DFT results

- ScSr2VO6 (space group P4/mmm), at 6 GPa: DFT (PBEsol) volume 11.8 Å³/atom
- MoWS$_2$Se$_2$ (space group P$\bar{6}$m2, hexagonal): GFN1-xTB (tight binding) volume 18.2 Å³/atom
- NaNO$_2$ (space group Imm2, orthorhombic): SCAN theoretical band gap 2.86 eV; vs experiment: optical gap 3.14 eV (293 K)
- Li$_2$MgMnPd$_4$ (space group R$\bar{3}$m, rhombohedral): PET-OMat-S (machine-learned potential) shear modulus (Hill average) 34.56 GPa, Young's modulus (Hill average) 92.19 GPa, elastic constant C11 152.6 GPa, elastic constant C12 69.22 GPa, elastic constant C13 56.07 GPa, elastic constant C33 163.6 GPa
- Hf$_2$ZrAl (space group Pmm2, orthorhombic), -1.6% biaxial strain in the (010) plane: r2SCAN meta-GGA theoretical band gap 0.00 eV
- cubic Si$_3$N$_4$, -0.5% biaxial strain in the (001) plane: DFT (PBEsol) theoretical band gap 3.17 eV; vs experiment: unstrained Si3N4 (cubic spinel, Fd-3m): band gap 4.8 eV (powder, soft X-ray absorption and emission spectroscopy)
- ordered SnS$_{0.5}$Se$_{0.5}$ (space group Amm2, orthorhombic): rev-vdW-DF2 volume 25.5 Å³/atom
- SbTaO$_4$ (space group Pmn2$_1$, orthorhombic): WC (remark: doubtful: it includes the strain energy of another functional's geometry) energy of formation -2.07 eV/atom
- CdMnCl4, sheet: HSE06 hybrid DFT net moment 0.83 μB/atom
- Cs$_4$HgCdTe$_2$ (space group R$\bar{3}$m, rhombohedral), -1% biaxial strain in the (0001) plane: PET-OMAD-S (machine-learned potential) volume 41.8 Å³/atom
- CsBiF4 (space group R-3m), at 6 GPa: r2SCAN meta-GGA (remark: doubtful) mean electron mass 1.27 m_e
- FeCoCu (space group P3m1, trigonal), on the lattice of FeCoPt: DFT (PBE) density of states within about 0.2 eV of the Fermi level 1.182 states/eV per atom, mean Fermi velocity 2.194 10⁵ m/s, spin polarisation near the Fermi level -69.80 %, largest spin moment on one atom 2.609 μB